[LDA] EuScAl8 intermetallic (space group C2/m): formation enthalpy = -0.21 eV/atom
[PBE+rVV10L] orthorhombic ruthenium ditelluride, uniaxial [100] strain of +2.4%: strain energy = 5.139 meV/atom, σ_uniaxial (tensile > 0) = 3.014 GPa
[PET-OMAD-S (machine-learned potential)] Cu4S3Se (space group P3m1): arithmetic mean of the Voigt and Reuss shear moduli = 15.38 GPa, Young's modulus E in the Hill approximation = 43.61 GPa, single-crystal elastic constant C11 = 104.7 GPa, single-crystal elastic constant C12 = 79.67 GPa, single-crystal elastic constant C13 = 74.90 GPa, single-crystal elastic constant C33 = 130.9 GPa
[PET-OMat-S (machine-learned potential)] FePtNi6 intermetallic (space group Pmm2): volume = 11.6 Å³ per atom
[r2SCAN] TaAlW5Mo intermetallic (space group R3m): formation enthalpy = 0.01 eV/atom
[PBEsol] ScInN2 (space group P4/mmm): formation enthalpy = -0.92 eV/atom
[GFN1-xTB (tight binding)] W4S3Se5 (space group P3m1), +2% equibiaxial strain in (0001), other strain components zero: hole effective mass m_h* harmonically averaged over directions = 0.712 m0, strain energy = 9.503 meV/atom, avg. in-plane stress (+ = tension) = 4.057 GPa
[r2SCAN] tungsten titanium vanadium oxide WTiV2O8 (space group Cmmm): magnetization M = 0.32 Bohr magnetons per atom
[PBEsol] SiSn (space group P63/mmc): volume = 21.9 Å³ per atom
[rev-vdW-DF2] TaSeS (space group P-6m2) (remark: doubtful): electronic DOS in a window of about ±0.4 eV centered on the Fermi energy = 0.631 states/eV per atom
[PBE] scandium chromium silicide Sc2Cr4Si5 (space group Ibam): formation enthalpy = -0.54 eV/atom
[PET-OMAD-S+D3(BJ) (machine-learned potential)] Al2PSb (space group P3m1): lowest optical-branch frequency at the BZ center (negative for an imaginary mode) = 62.38 cm⁻¹
[PBEsol] barium aluminum tantalate (Ba2AlTaO6) (space group P4/mmm), biaxial ε_∥ = -2%, (001) plane: ε(0) = 43.7
[WC] Zr2HfGeO8 (space group Cm): volume = 13.4 Å³ per atom
[optB88-vdW] lead hafnium niobium oxide Pb2HfNbO6 (space group P4/mmm), ordered, space group P4/mmm, 67% unlike pairs: electronic DOS in a window of about ±0.4 eV centered on the Fermi energy = 0.405 states/eV per atom
[CHGNet 0.3.0 (machine-learned potential)] tantalum iridium oxide TaIrO4 (space group Cmmm): volume = 11.6 Å³ per atom
[PBEsol] tantalum iron sulfide Ta4FeS8 (space group F-43m): crystal density = 7.168 g/cm3, mean distance to the closest neighbouring atom = 2.354 Å, lattice parameter a = 9.865 Å, mean Ta-site bond distance (CN = 6) = 2.498 Å
[PBEsol] SiO2 (space group P6222): computed bandgap = 5.47 eV [measured: SiO2 (phase not stated): band gap = 9.0 eV (indirect)]
[MACE-MPA-0 (machine-learned potential)] Zr2Si3C5 (space group R3m): lowest optical-branch frequency at the BZ center (negative for an imaginary mode) = -71.24 cm⁻¹
[PBEsol] LaH2F (space group P6/mmm): lowest optical-branch frequency at the BZ center (negative for an imaginary mode) = 46.41 cm⁻¹, average electronic part of the relative permittivity = 3.985
[MACE-MPA-0 (machine-learned potential)] magnesium lead oxide MgPbO3 (space group Pm-3m): lowest optical-branch frequency at the BZ center (negative for an imaginary mode) = -234.7 cm⁻¹
[PBE+D3(BJ)] HfTiI8 (space group C2): hole effective mass m_h* harmonically averaged over directions = 0.612 m0
[MACE-MPA-0 (machine-learned potential)] In3PAsBi (space group Pm): bulk modulus K = 45 GPa
[PBEsol] Ag3Cu3Sn2 intermetallic (space group Pmm2), -3% equibiaxial strain in (001), other strain components zero: mean distance to the closest neighbouring atom = 2.686 Å, smallest first-neighbour distance of silver = 2.679 Å, maximum first-shell bond length around silver = 2.985 Å
[PET-OMAD-S (machine-learned potential)] LaSc3N4 (space group Cmmm), Cmmm order: volume = 12.9 Å³ per atom
[PBEsol] TaSi5C3Ge3 (space group P3m1): electronic DOS in a window of about ±0.4 eV centered on the Fermi energy = 0.316 states/eV per atom
[GW (G₀W₀@PBE)] scandium indium nitride Sc3InN4 (space group Cmmm): computed lowest direct bandgap = 1.671 eV
[revPBE+D3(BJ)] silicon carbide (SiC) (space group Pnnm): volume = 10.6 Å³ per atom [measured: SiC (24-layer polytype, R3m): volume = 10.37 Å³/atom (diffraction)]
[WC+SOC] yttrium cobalt sulfide YCoS3 (space group Pm-3m) (remark: doubtful): magnetization M = 0.06 Bohr magnetons per atom
[GFN1-xTB (tight binding)] Mo2S3Se (space group R3m), biaxial ε_∥ = -1%, (0001) plane (remark: doubtful: it relaxed to a cell whose proportions differ from the given one's by over 8%): volume = 17.9 Å³ per atom
[HSEsol] zinc germanium nitride (ZnGeN2) (space group P2_1/c): computed lowest direct bandgap = 2.696 eV [measured: ZnGeN2 (Pna21): band gap = 3.4 eV (photoluminescence)]
[PBEsol] potassium sodium iron fluoride KNaFeF4 (space group I4mm), uniaxial [001] strain of +1%: magnetization M = 0.00 Bohr magnetons per atom